- Cd<sub>5</sub>Se<sub>4</sub>S (space group P3m1, No. 156): G0W0@HSE06 minimum direct energy gap E<sub>g</sub> from HSE06-based G₀W₀ 2.06 eV, G0W0 offset of the lowest direct gap above the band gap (HSE06 starting point) 0.00 eV
- Cu<sub>2</sub>SrGeS<sub>4</sub> (space group I-42m, No. 121): r2SCAN volume per atom 20.4 Å³/atom; vs experimental value: Cu2SrGeS4 (P32): volume 20.81 Å³/atom (diffraction)
- AlSiP<sub>3</sub>(012) surface (space group Pnma, No. 62): r2SCAN (remark: may be polar) γ<sub>surf</sub> 0.88 J/m²
- Ti<sub>4</sub>As<sub>3</sub>(611) surface (space group I-43d, No. 220): r2SCAN γ<sub>surf</sub> 1.35 J/m²
- Au<sub>8</sub>Sr<sub>3</sub> (space group Immm, No. 71): r2SCAN volume per atom 23.8 Å³/atom
- Zr6Ni20P13 (space group P-6): r2SCAN G 91 GPa, elastic modulus (E) 239 GPa
- VScO<sub>3</sub> (space group Ibca, No. 73): r2SCAN+U+rVV10 ΔH<sub>f</sub> -3.22 eV per atom
- V<sub>3</sub>AlO<sub>9</sub> (space group C2/c, No. 15): HSE06 ΔH<sub>f</sub> -2.54 eV per atom